## Ba₂Pd₆AlSb(11-20) (space group R-3m), slab thickness = 6.8 Å
r2SCAN+SOC results
calculated Eg: 0.00 eV

## ZnInGaSnN₄ (space group Pm)
r2SCAN meta-GGA results
calculated Eg: 0.00 eV

## FrGaP(100) (space group Immm), slab thickness = 7.7 Å
HSE06 hybrid DFT results
calculated Eg: 0.54 eV

## CoCu₂Al₂ (space group I4mm)
HISS results
calculated Eg: 0.00 eV

## Ni₄Au₃ (space group I4/mmm)
r2SCAN meta-GGA results
calculated Eg: 0.00 eV

## Zr₆PtPd (space group I4/mmm)
DFT (PBEsol) results
calculated Eg: 0.00 eV

## Ba₂Se₃(110) (space group I4₁md), slab thickness = 10.7 Å
HSE06 hybrid DFT results
calculated Eg: 2.05 eV

## Ta₆Cr₅Mn(001) (space group Immm), slab thickness = 13.0 Å
HSE06 hybrid DFT results
calculated Eg: 0.00 eV

## Sc3Pt2Ag3 (space group P-62m), (10-10) surface, 6.3 Å film
HSE06 hybrid DFT results
calculated Eg: 0.00 eV

## BiInSe3 (space group Pnma), (100) surface, 9.8 Å film
HSE06 hybrid DFT results
calculated Eg: 1.44 eV
measured: BiInSe3 (alloy, R-3m): band gap = 0.85 eV (film, optical)

## Ca2Nb4Ir3Pt (space group Amm2)
HSE06 hybrid DFT results
calculated Eg: 0.00 eV

## CaAuZn₂, thin (010)-oriented layer, slab thickness of about 10 Å, indexed in the ordered cell, Ca atoms nearest the surface replaced with Li
HSE06 hybrid DFT results
calculated Eg: 0.00 eV